We ran DFT (PBE) on NiCu₂Zn (space group P4/mmm) (-0.8% [110] uniaxial strain) and found that its volume is 12.0 Å³/atom. When unstrained NiCu2Zn (P4/mmm) is measured, the volume is 12.01 Å³/atom (diffraction).
We ran DFT (PBEsol) on Mg₃Zn₄O₇ (space group Cm) (Cm-ordered, unlike-pair fraction 48%) and found that its volume is 11.9 Å³/atom.
When RuNiGeSi (space group Pm) ((001)-plane biaxial strain: -3%, cell clamped out of plane) is calculated with MACE-MPA-0 (machine-learned potential), the energy relative to the unstrained cell is 30.56 meV/atom and the mean in-plane stress, positive in tension is -12.91 GPa.
When PbZrO₃ (space group Amm2) is calculated with r2SCAN meta-GGA, the mean electron mass is 0.36 m_e.
We ran r2SCAN meta-GGA on BaHfSi₃O₉ (space group P6̄c2) ((0001)-plane biaxial strain: +1.6%) and found that its lattice constant a is 6.872 Å, its lattice constant c is 9.884 Å, its density is 4.470 g/cm³, its mean distance to the nearest neighbour is 1.739 Å, its shortest distance from Ba to its first shell of neighbours is 2.823 Å and its longest distance from Ba to its first shell of neighbours is 2.823 Å. Measurements on unstrained BaHfSi3O9 (P-6c2) find a = 6.773, c = 10.005 Å (diffraction).
When Al₃N₂P (space group P3m1) is calculated with DFT (PBEsol), the volume is 13.2 Å³/atom.
When KCu2VSe4 (space group Ama2) (-2% biaxial strain in the (100) plane) is calculated with MACE-MPA-0 (machine-learned potential), the volume is 25.4 Å³/atom. In experiments on unstrained KCu2VSe4 (Ama2), the volume is 24.37 Å³/atom (293 K, diffraction).
When Nb₂CN (space group R3̄m) ((0001)-plane biaxial strain: -1.5%) is calculated with SevenNet-l3i5 (machine-learned potential), the energy relative to the unstrained cell is 5.820 meV/atom and the mean in-plane stress, positive in tension is -5.555 GPa.
We ran r2SCAN meta-GGA on coesite (SiO₂) (space group C2/c) ((001)-plane biaxial strain: +1.5%) and found that its lattice constant a is 7.258 Å, its lattice constant b is 12.59 Å, its lattice constant c is 7.126 Å, its density is 2.837 g/cm³, its mean distance to the nearest neighbour is 1.616 Å and its shortest distance from Si to its first shell of neighbours is 1.611 Å. In the lab, SiO2 (coesite, C2/c) shows a = 7.143, c = 12.36 Å (296 K, monoclinic setting with gamma = 120 deg, X-ray diffraction, on the paper's own axes). In the lab, unstrained SiO2 (α tridymite, C2/c) shows a density of 2270 kg/m³, or 2.27 g/cm³.
When PtMnSTe (space group R3m) is calculated with rev-vdW-DF2, the net moment is 0.79 μB/atom.
When AlB₅N₃P₃ (space group C2) is calculated with HSE06@PBE, the calculated band gap is 1.88 eV.
When Ga2O3 (space group R-3) is calculated with SevenNet-0 (machine-learned potential), the elastic constant C44 is 49.71 GPa, the Poisson's ratio (Hill average) is 0.305, the longitudinal speed of sound in a polycrystal is 6.536 km/s, the transverse speed of sound in a polycrystal is 3.459 km/s and the elastic Debye temperature is 524.9 K. In experiments on Ga2O3 (C2/m), the Poisson's ratio is 0.31 (single crystal, resonant ultrasound spectroscopy) and the Debye temperature is 738 K.
When Cd₅S₂SeTe₂ (space group R3m) is calculated with DFT (PBEsol), the lowest optical phonon at the zone centre (negative if imaginary) is 20.50 cm⁻¹.
We ran HSE06@PBE on WSeS (space group P3̄m1) and found that its calculated band gap is 1.30 eV. When WSeS (P3m1) is measured, the optical gap is 1.84 eV (film, 1 layer, photoluminescence band centre).
We ran DFT (PBEsol) on GaAlAs₂ (space group P3m1) (P3m1-ordered, unlike-pair fraction 17%) and found that its energy of formation is -0.36 eV/atom.
We ran DFT (PBEsol) on rock-salt SnTe (space group Fm3̄m) ((001)-plane biaxial strain: +2%) and found that its density is 6.324 g/cm³, its mean distance to the nearest neighbour is 3.143 Å, its shortest distance from Sn to its first shell of neighbours is 3.143 Å, its longest distance from Sn to its first shell of neighbours is 3.208 Å and its strain normal to the (001) plane is -0.067 %. When unstrained SnTe (Fm-3m) is measured, the density is 6.478 g/cm³.
We ran rigid-ion Morse (force field) on Sr₂CaTi₂O₇ (space group I4mm) ([001]–[110] shear strain: +0.75%) and found that its energy relative to the unstrained cell is 0.146 meV/atom and its shear stress is 0.493 GPa.
We ran DFT (PBE) on Ta2VN3 (space group Pmn21) and found that its density of states within about 0.4 eV of the Fermi level is 0.120 states/eV per atom.
We ran PET-OMAD-S (machine-learned potential) on Nb4AlSiC2 (space group Pm) (at 20 GPa) and found that its volume is 12.6 Å³/atom.
We ran DFT (PBE) on Pb2HfTiO6 (space group P4/mmm) (remark: doubtful) and found that its mean electron mass is 0.74 m_e.
When a sheet of Sb₂SeTe₂ (+1.2% in-plane biaxial strain) is calculated with DFT (PBEsol), the energy relative to the unstrained cell is 2.100 meV/atom and the mean in-plane stress, positive in tension is 0.950 N/m.
When SnSiGe2O8 (space group P-1) (+0.5% biaxial strain in the (001) plane) is calculated with GW (G₀W₀@PBE), the calculated smallest direct gap is 3.864 eV.
We ran PET-OMat-S (machine-learned potential) on CoAg₃Cu₂ (space group P4mm) and found that its lowest optical phonon at the zone centre (negative if imaginary) is 64.55 cm⁻¹.
We ran revTPSS on TaHfC2 (space group P-3m1) and found that its density of states within about 0.2 eV of the Fermi level is 0.288 states/eV per atom and its mean Fermi velocity is 6.007 10⁵ m/s.